{"compound": "SnGeSe2", "space_group": "#26", "method": "rSCAN", "calculated electronic band gap [eV]": 0.93}
{"compound": "ZnMg2O3", "system": "slab model of the (10-10) surface, ~10 Å thick ({211} of the parent cubic lattice), outermost Mg replaced by Cd", "method": "PBE+D3", "WF [eV]": 5.14}
{"compound": "(110) AlInN2 surface", "space_group": "#122", "system": "slab thickness = 5.0 Å", "method": "PW91", "VBM depth below vacuum [eV]": 5.06}
{"compound": "InAlBPAs2", "space_group": "#20", "method": "PBE", "direction-averaged hole mass m_h (harmonic mean) [m_0]": 0.182, "enthalpy of mixing ΔH_mix from the I-4m2 end members In2BPAs2 and Al2BPAs2 [meV per atom]": 4.636}
{"compound": "BiTeCl", "space_group": "#186", "system": "isolated sheet, thickness of 3 layers", "method": "r2SCAN+rVV10", "remark": "doubtful", "VBM depth below vacuum [eV]": 7.09}
{"compound": "ZnHg3Se2TeS", "space_group": "#6", "method": "LDA", "formation energy [eV/atom]": -0.27}
{"compound": "VScSr2O6", "space_group": "#87", "method": "LDA+U", "remark": "doubtful", "average electron effective mass [m_0]": 0.93}
{"compound": "In3AlP4", "space_group": "#215", "system": "Ge_Al defect, 1-in-4 replacement", "measured": "In3AlP4 (alloy, P63mc): band gap 2.05 eV (nanostructure, 300 K, cathodoluminescence)", "method": "PBEsol", "calculated widest band gap in the vicinity of the Fermi level [eV]": 0.827, "calculated gap between the highest occupied and lowest unoccupied levels [eV]": 0.000}
{"compound": "(100) Al2NiTi surface", "space_group": "#139", "system": "slab thickness = 6.5 Å", "method": "LDA", "remark": "doubtful", "total magnetic moment per atom [μB/atom]": 0.05}
{"compound": "MgHg4S5", "space_group": "Cm", "system": "In substituting for Hg (site 1 of 4), 1 in 12", "method": "PET-OMat-S (machine-learned potential)", "ΔE_sub [eV]": -1.02}
{"compound": "Ta2CS", "space_group": "#166", "method": "r2SCAN", "volume per atom [A^3/atom]": 13.8}
{"compound": "MoWN2", "space_group": "#156", "system": "Mo_W⁰ defect, supercell size: 36 atoms, reference: pure elements", "method": "r2SCAN", "ΔE_f [eV]": -0.19}